Simulation summary

Compound	Symmetry	Case	Method	Remark	Result	observed
tetragonal zirconium trialuminide	-	-	B3LYP	-	ΔHf -0.56 eV/atom	formation enthalpy = -206.4 kJ/mol (D023 tetragonal (tI16), 298 K, solution calorimetry in liquid Al)
lacunar spinel AlV₄S₈	F4̄3m, no. 216	-	r2SCAN+rVV10	-	ΔHf -1.23 eV/atom	-
cubic Ag₃PO₄ (silver(I) phosphate)	P4̄3n, no. 218	-	r2SCAN+D4	-	mean atomic volume 13.4 A^3/atom	volume = 13.68 Å³/atom (diffraction)
Heusler Co2TiSn	Fm-3m	-	DFT (r2SCAN)	-	ΔHf -0.38 eV/atom	formation enthalpy = -154 kJ/mol, or -0.398 eV/atom (powder, 298 K, high-temperature direct synthesis calorimetry)
rhombohedral NaBO₂ (sodium metaborate)	R3̄c, no. 167	-	B3LYP	-	calculated smallest valence-to-conduction band separation at the same k-point 6.14 eV	-
orthorhombic dicalcium germanide	-	using the r²SCAN-relaxed structure	CAM-B3LYP	-	calculated smallest valence-to-conduction band separation at the same k-point 3.03 eV	-
β-trigermanium tetranitride	P6₃/m, no. 176	-	r2SCAN+rVV10	-	ΔHf -0.23 eV/atom	Ge3N4 (phase not stated): formation enthalpy = -15.1 kcal/mol (298 K)
hexagonal Fe₂(SeO₃)₃ (iron(III) selenite)	P6₃/m, no. 176	-	PBE0	-	calculated smallest valence-to-conduction band separation at the same k-point 4.46 eV	-
zincblende zinc(II) sulfide	-	-	r2SCAN0	-	G (polycrystalline average) 36.2 GPa; E_iso 94.6 GPa; isotropic transverse contraction ratio 0.305; elastic stiffness coefficient c11 110 GPa; elastic stiffness coefficient c12 66.4 GPa; elastic stiffness coefficient c13 66.4 GPa	shear modulus = 32.3 GPa (sphalerite), Young's modulus = 74 GPa (polycrystal, CVD, treated at high temperature and pressure), Poisson's ratio = 0.29 (sphalerite, CVD material), C11 = 104.6 GPa (single crystal, 300 K), C12 = 62.7 GPa (zinc blende)
rhombohedral K₃B₆O₁₀Cl (KBOC)	R3m, no. 160	-	revPBE	-	ΔHf -2.26 eV/atom	-
cubic SiI₄ (silicon(IV) iodide)	Pa3̄, no. 205	-	DFT (r2SCAN)	-	cell length a 12.305 Å	a = 12.01 Å (cubic)
tetragonal Fe₂As (diiron arsenide)	P4/nmm, no. 129	-	r2SCAN+D4	-	ΔHf -0.05 eV/atom	-
beta-manganese monoboride	-	-	DFT (r2SCAN)	-	Mn spin magnetic moment ms 2.15 Bohr magnetons	-
3R-silver indium oxide	-	-	PBE0	-	calculated electronic band gap 2.34 eV	band gap = 1.9 eV (α, delafossite)
monoclinic sodium metathioantimonite	-	-	r2SCAN+D3	-	ΔHf -0.83 eV/atom	-
orthorhombic Pb₄V₂O₄(Se₂O₅)(SeO₃)₄	Fdd2, no. 43	-	DFT (LDA)	-	cell length a 12.063 Å; b-axis lattice constant 24.203 Å; c-axis length 12.659 Å	a = 12.215, b = 25.029 Å (single crystal, 296 K, single-crystal X-ray diffraction, on the paper's own axes)
hexagonal LiIO₃ (lithium iodate)	P6₃, no. 173	-	r2SCAN+D4	-	cell length a 5.446 Å; c-axis length 5.084 Å	a = 5.48, c = 5.17 Å (E2_3)
K3NaSn3Se8	P4/nbm	-	vdW-DF3-opt2	-	mean atomic volume 29.9 A^3/atom	-
monoclinic Na₂Ti₃O₇ (disodium trititanate)	P2₁/m, no. 11	using the r²SCAN-relaxed structure	PBEsol with ACBN0's U's	-	calculated electronic band gap 4.19 eV	optical gap = 3.7 eV (pristine, undoped, UV-vis diffuse reflectance)
inverse Heusler Fe₂CoGa	-	-	r2SCAN+rVV10	-	mean atomic volume 11.6 A^3/atom	Fe2CoGa (Fm-3m): volume = 11.99 Å³/atom (diffraction)
cubic Be₂C (diberyllium carbide)	Fm3̄m, no. 225	-	AM05	-	bulk modulus B 205 GPa	-
triclinic NaSi₃BO₈	P1̄, no. 2	-	r2SCAN+D4	-	G (polycrystalline average) 51.3 GPa; E_iso 126 GPa; isotropic transverse contraction ratio 0.231; elastic stiffness coefficient c11 231 GPa; elastic stiffness coefficient c12 13.6 GPa; elastic stiffness coefficient c13 51.6 GPa	-
A15 Cr₃Ir	-	-	HSE06+D3	-	Cr spin magnetic moment ms 2.91 Bohr magnetons	-
orthorhombic Cs₂Sb	Pnma, no. 62	-	rVV10	-	mean atomic volume 48.4 A^3/atom	volume = 46.27 Å³/atom (diffraction)
tetragonal thallium monoselenide	-	structure from r2SCAN with the rVV10 vdW correction	G0W0@r2SCAN, plus r2SCAN's shift by spin-orbit coupling	-	calculated electronic band gap 0.68 eV	band gap = 0.74 eV
huntite-type yttrium aluminium borate	-	-	DFT (r2SCAN)	-	bulk modulus B 205 GPa	-
B1 lithium chloride	-	-	MS2	-	cell length a 5.086 Å	a = 5.13 Å (rock-salt (B1), 298 K)
crednerite CuMnO₂	-	-	revTPSS	in its own antiferromagnetic order	magnetic moment 0.00 Bohr magnetons per atom	-
cubic barium yttrium tantalate	-	-	r2SCANh	of the electrons alone, at long wavelengths	refraction index 2.02; Δn 0.000	-
Ti4O7	P-1	-	PET-OMATPES (a learned potential that was trained on r2SCAN), at its own relaxed structure and not DFT's	-	mean atomic volume 10.6 A^3/atom	volume = 10.59 Å³/atom (diffraction)
spinel cadmium thiochromite	-	-	DFT (LDA)	-	εs 15.6	static permittivity = 9.66 (spinel, 79 K)
scheelite-type hafnium germanate	-	-	r2SCAN+D4	-	cell length a 4.847 Å; c-axis length 10.494 Å	a = 4.862, c = 10.497 Å